Sc$_{3}$YTe$_{6}$ (Pm, No. 6) by r2SCAN+rVV10 -> volumetric mass density 5.25 g/cm³, cohesive energy of the solid 4.66 eV atom⁻¹
ScIrSbTe5 (C2/m) by r2SCAN+rVV10 -> E$_{form}$ -0.58 eV atom⁻¹
Cu$_{2}$Hf (I4/mmm, No. 139), nonmagnetic calculation by DFT-r2SCAN -> volumetric mass density 11.40 g/cm³, cohesive energy of the solid 4.84 eV atom⁻¹, D(E$_{F}$) 0.467 per eV per atom
Ta$_{3}$TiBa$_{4}$O$_{12}$ (Im$\bar{3}$m, No. 229) by DFT-r2SCAN -> volumetric mass density 8.16 g/cm³, energy relative to the most stable decomposition products 17 meV per atom, cohesive energy of the solid 6.78 eV atom⁻¹, D(E$_{F}$) 0.21 per eV per atom
VNbO$_{4}$F$_{2}$ (P3$_{1}$, No. 144) by r2SCAN+rVV10 -> calculated smallest valence-to-conduction band separation at the same k-point 2.37 eV
CoScVS4 (P3) by r2SCAN+rVV10 -> volumetric mass density 3.54 g/cm³, energy relative to the most stable decomposition products 77 meV per atom, cohesive energy of the solid 5.10 eV atom⁻¹
GaScN$_{2}$ (P3m1, No. 156) by DFT-r2SCAN -> volumetric mass density 5.06 g/cm³, energy relative to the most stable decomposition products 191 meV per atom, cohesive energy of the solid 5.34 eV atom⁻¹
cubic antiperovskite Ca$_{3}$PN by DFT-r2SCAN -> volume per atom 20.8 Å³ per atom [experimental value: volume 21.16 Å³/atom (diffraction)]
rock-salt ScP by r2SCAN+rVV10 -> shear modulus G 71 GPa, Young's modulus (Y) 174 GPa
MnAg$_{4}$O$_{3}$S (P1, No. 1) by r2SCAN+rVV10 -> E$_{form}$ -0.90 eV atom⁻¹
CoNiNa$_{2}$O$_{4}$ (P2/c, No. 13) by DFT-r2SCAN -> volume per atom 9.5 Å³ per atom
Sb$_{2}$SiSe$_{5}$ (P$\bar{1}$, No. 2) by r2SCAN+rVV10 -> volume per atom 27.8 Å³ per atom
Pt$_{2}$TaB (P6$_{3}$/mmc, No. 194) by DFT-r2SCAN -> volumetric mass density 17.35 g/cm³, energy relative to the most stable decomposition products 412 meV per atom, cohesive energy of the solid 6.69 eV atom⁻¹, D(E$_{F}$) 0.40 per eV per atom
Bi$_{2}$TeSe$_{6}$ (Pnma, No. 62) by r2SCAN+rVV10 -> volumetric mass density 6.57 g/cm³, energy relative to the most stable decomposition products 26 meV per atom, cohesive energy of the solid 2.87 eV atom⁻¹
NiBaN (Pnma, No. 62) by DFT-r2SCAN -> bulk elastic modulus 62 GPa
Ta4V13Cr3B16 (Pmmm) by DFT-r2SCAN -> E$_{form}$ -0.75 eV atom⁻¹
Fe6GeSi (P4/mmm) by DFT-r2SCAN -> net magnetic moment μ 1.78 μB/atom
AlMnLaO$_{4}$ (P1, No. 1) by r2SCAN+U -> volume per atom 11.3 Å³ per atom
SrMo8O12 (P4/mnc) by DFT-r2SCAN -> net magnetic moment μ 0.00 μB/atom
Mo$_{5}$V$_{2}$N$_{8}$ (P31m, No. 157) by DFT-r2SCAN -> shear modulus G 233.1 GPa, Young's modulus (Y) 566 GPa
InMnSi (P2$_{1}$, No. 4) by DFT-r2SCAN -> net magnetic moment μ 0.00 μB/atom
P2S7 (P21/c) by r2SCAN+rVV10 -> shear modulus G 7 GPa, Young's modulus (Y) 17 GPa
TiKTe$_{2}$ (Cm, No. 8) by r2SCAN+rVV10 -> volume per atom 29.7 Å³ per atom
AlGe3N5 (Cm) by DFT-r2SCAN -> calculated bandgap 2.19 eV